First-principles data

sulfur in P3221 | DFT-LDA (remark: doubtful: it relaxed to a cell whose proportions differ from the given one's by over 8%) | V/N 20.7 Å^3/atom [measured: S (Fddd): volume 25.52 Å³/atom (diffraction)]
GeSSe in P3m1 | PBE+D3(BJ) | density ρ 4.888 g/cm3 | average nearest-neighbor distance 2.480 angstrom | cell parameter a 3.507 angstrom | c-axis lattice parameter 5.857 angstrom | mean distance between the germanium site and the 6 closest atoms 2.495 angstrom [measured: GeSSe (β): density 3.6 g/cm³ (phase obtained by shock compression)]
HfTaC2 in Pm | SCAN | calculated energy gap 0.00 eV
VWSi4 in Cmmm, +1% uniaxial strain parallel to [100] | GGA-PBEsol | N(E) within ~0.2 eV of EF 0.329 states/eV per atom | E_strained − E_unstrained 1.693 meV per atom | axial stress under uniaxial loading (tensile positive) 4.257 GPa